Computed values

| crystal | space group | system | measured | functional | remark | mean atomic volume [A^3/atom] |
|---|---|---|---|---|---|---|
| Sn<sub>4</sub>Pt | Ccce | uniaxial strain ε = +0.5% along [100] | unstrained Sn4Pt (Ccce): volume = 23.39 Å³/atom (diffraction) | PET-OMat-S (machine-learned potential) | - | 24.9 |
| RuSc<sub>2</sub>LiO<sub>6</sub> | C2/m | - | - | GGA-PBEsol | - | 11.0 |
| Al<sub>4</sub>Pt<sub>3</sub>IrSr<sub>2</sub> | P-4m2 | - | - | r²SCAN | - | 19.4 |
| Sn<sub>2</sub>CaSrO<sub>6</sub> | P4/mmm | - | - | r²SCAN | - | 13.2 |
| V<sub>8</sub>Ti<sub>3</sub>ZrN<sub>4</sub> | I4mm | - | - | PET-OMat-S (machine-learned potential) | - | 12.2 |
| MoSiC<sub>2</sub> | P-4m2 | under 7.5 GPa pressure | - | GGA-PBEsol | - | 11.2 |
| GaLiTl<sub>2</sub>F<sub>6</sub> | Fm-3m | - | - | HSE | - | 14.3 |
| C<sub>3</sub>H<sub>6</sub>N<sub>10</sub>Te<sub>3</sub> | P1 | under 2 GPa pressure | - | r2SCAN+D3(BJ) | - | 11.8 |
| Mn2FePtPd2 | P4mm | +3% uniaxial strain along [110] | - | MACE-MPA-0 (machine-learned potential) | not the ground state | 15.0 |
| C10H12N2O8S2 | P-1 | at 2 GPa | C10H12N2O8S2 (P-1) at ambient pressure: volume = 10.53 Å³/atom (diffraction) | PET-OMAD-S+D3(BJ) (machine-learned potential) | - | 9.1 |
| Hf2S | P63/mmc | - | - | GGA-PBEsol | - | 18.9 |
| Sr$_6$LiMgIn$_4$ | C2/m | under uniaxial strain of -0.5% in the [100] direction | - | HSE | - | 34.6 |
| D022 TaAl3 | I4/mmm | - | volume = 15.75 Å³/atom (293 K, diffraction) | r²SCAN | - | 15.6 |
| PdRuCr<sub>6</sub> | Pm-3 | - | - | GGA-PBEsol | - | 12.1 |
| NiLiAs | F-43m | - | - | HSE | - | 13.8 |
| Sc5Sb4S | Immm | -1.6% uniaxial strain along [010] | - | PET-MAD-S 1.6 (machine-learned potential) | - | 23.7 |
| Au<sub>2</sub>Ag<sub>5</sub> | I4/mmm | - | - | SevenNet-l3i5 (machine-learned potential) | - | 18.0 |
| GaAl<sub>5</sub>PAs<sub>2</sub>Sb<sub>3</sub> | Cm | - | - | SevenNet-0 (machine-learned potential) | - | 26.0 |
| Ni<sub>2</sub>PtCo<sub>2</sub>Cu<sub>3</sub> | Fmmm | - | - | r²SCAN | - | 11.8 |
| Zn<sub>2</sub>Si<sub>2</sub>As<sub>3</sub>P | C2 | - | - | N12 | - | 20.3 |
| In<sub>9</sub>Ir<sub>2</sub>Sr | P6/mmm | - | - | GGA-PBEsol | - | 23.9 |
| bismuth sulfide | P31c | biaxial ε<sub>∥</sub> = -0.8%, (0001) plane | unstrained Bi2S3 (Pnma): volume = 24.91 Å³/atom (diffraction) | r²SCAN | - | 26.4 |
| IrGe<sub>2</sub> | Fm-3m | - | - | MACE-MPA-0 (machine-learned potential) | - | 17.5 |
| yttrium orthoaluminate | Pnma | biaxial ε<sub>∥</sub> = -0.5%, (001) plane | unstrained YAlO3 (P63/mmc): volume = 12.34 Å³/atom (diffraction) | r²SCAN | - | 10.1 |
| Ge<sub>2</sub>H<sub>12</sub>B<sub>2</sub>N<sub>2</sub> | P2<sub>1</sub>/c | - | - | LDA | - | 8.6 |
| Co<sub>3</sub>W | Pm-3n | opposite spins on successive (111) layers | Co3W (P63/mmc): volume = 11.69 Å³/atom (diffraction) | GGA-PBEsol | - | 11.4 |
| Ga<sub>4</sub>Zn<sub>2</sub>La<sub>3</sub> | C2/m | - | - | SevenNet-0 (machine-learned potential) | - | 24.0 |
| Al<sub>3</sub>Y<sub>2</sub>Si<sub>2</sub> | C2/m | - | volume = 19.11 Å³/atom (293 K, diffraction) | MACE-MPA-0 (machine-learned potential) | - | 19.1 |
| cesium hexafluoromanganate(IV) | P-3m1 | biaxial ε<sub>∥</sub> = +1%, (0001) plane | - | GGA-PBEsol | - | 17.8 |
| PtMn<sub>3</sub> | P-4m2 | uniaxial strain ε = -0.8% along [100] | unstrained PtMn3 (Pm-3m): volume = 14.08 Å³/atom (diffraction) | SevenNet-0 (machine-learned potential) | doubtful | 12.7 |
| Hf4TeSe3 | P1 | - | - | r²SCAN | - | 20.3 |
| MoTa<sub>3</sub>N<sub>2</sub> | P3m1 | - | - | AM05 | - | 12.9 |